DFT results

HSE06 gives Sr2SnO4 [P42/ncm] a calculated electronic band gap of 4.64 eV. Experimentally, Sr2SnO4 (Cmce) has an optical gap of 4.6 eV (roughly, at an unstated temperature, by optical absorption).
a hydrogen-like model (on r2SCAN's band mass) gives H in an interstitial position in Au₃SnP₇ [P2₁/m] (remark: a hydrogen-like estimate) a donor ionization energy of 0.01 eV and an ionization energy of the deepest defect level, measured from the nearer band edge of 0.01 eV.
r2SCAN predicts that InSbSe [Pm] has a G of 9 GPa and an E of 22 GPa.
r2SCAN+rVV10 gives the (10-1) surface of Na3Mg2SbS6 [C2/m] a semilocal IP of 5.78 eV and a CBM depth below vacuum (semi-local functional) of 4.36 eV.
r2SCAN+rVV10 predicts that the (221) surface of La2ScSi2 [P4/mbm] has a surface energy per unit area of 1.33 J m⁻².
r2SCAN predicts that Sc₆FeTe₂ [P6̄2m] has a bulk elastic modulus of 71 GPa.
RPBE predicts that Ti₃Mo₂Tc₃ [Immm] has a RPBE adsorption energy of H of -0.88 eV.
r2SCAN gives Zn₃SeS₂ [P3m1] a calculated minimum direct energy gap of 2.11 eV.
r2SCAN+rVV10 predicts that Sr₄Nb₃O₁₀ [P2₁/c] has a cell volume per atom of 13.6 A^3/atom.
r2SCAN gives a neutral vacancy on the O sublattice in Sr₃Ga₂O₆ [P2₁] (oxygen-rich environment) a formation enthalpy of 4.19 eV.
an estimate of Ce³⁺'s light (PBEsol ΔSCF and a learned potential's force constants) predicts that BaSrSiS₄ [P2₁/m] has an estimated ΔE_Stokes(Ce³⁺) of 0.57 eV and an estimated FWHM of each of the two Ce³⁺ emission bands at 300 K of 292 meV.
r2SCAN gives a dilute Ti solute in NbRe [Cmmm] an enthalpy of solution of Ti of -0.90 eV, an enthalpy of solution of Ti at saturation of 0.94 eV and a Ti impurity relaxation volume Ω_rel of -2.2 Å^3.
r2SCAN, against HSE06's band edges gives Co on Fe's site in FeSbS [P21/c] a depth of the impurity donor level below the bottom of the conduction band of 0.48 eV, an ionization energy of the deepest defect level, measured from the nearer band edge of 0.48 eV and an acceptor ionisation energy (E_A − E_V) of 1.26 eV.
r2SCAN+rVV10 predicts that Mg₃Pd₄Sb(011̄8) surface [R3̄m] has a surface energy per unit area of 1.24 J m⁻².
r2SCAN+rVV10 gives CuGa₃As₂Te₂ [P4̄m2] a cell volume per atom of 24.6 A^3/atom.
r2SCAN gives K2RuO4 [Pnma] a net magnetization of 0.00 Bohr magnetons per atom.
r2SCAN+rVV10 gives Li₂Sn₂S₃ [C2/c] a cell volume per atom of 21.4 A^3/atom.
HSE06 predicts that CaHf(BO3)2 [R-3] has a net magnetization of 0.00 Bohr magnetons per atom.
r2SCAN gives CsCl-type SmRh(110) surface a work function of 3.38 eV.
r2SCAN gives an isolated Cd solute atom in Nb₃AlC₂ [P6₃/mmc] an enthalpy of solution of Cd substituting for Al of 0.52 eV, an enthalpy of solution of Cd substituting for Al at the solubility limit of 0.52 eV and a relaxation volume of Cd on the Al site of 4.8 Å^3.
r2SCAN predicts that YNiCu(001) surface [Pmma] (spin-unpolarized) has a work function of 4.19 eV.
r2SCAN predicts that Mg₂ZnS₃ [Cc] has an electronic contribution to the dielectric constant from r2SCAN of 4.24.
r2SCAN gives Ta₃W₂(112) surface [I4/mmm] a surface energy per unit area of 3.15 J m⁻².
the study of a defect (r2SCAN, against HSE06's band edges) predicts that Cl in an interstitial position in CaMgTi₂O₆ [R3] has a defect formation energy at mid-gap under the most favorable growth conditions of 5.21 eV and a chlorine interstitial defect formation energy relative to the pure element, with the Fermi level at midgap of 4.01 eV.